How well do first-principles methods describe anti-Ruddlesden–Popper Ca4As2O (I4/mmm)?

Lattice constant c: measured: 15.449 Å | calculated: DFT-PBE 15.49 Å; DFT-r2SCAN 15.4 Å; DFT-PBEsol 15.28 Å; DFT-HSE06 15.43 Å
Lattice constant a: measured: 4.537 Å | calculated: DFT-HSE06 4.538 Å; DFT-PBE 4.566 Å; DFT-r2SCAN 4.547 Å; DFT-PBEsol 4.508 Å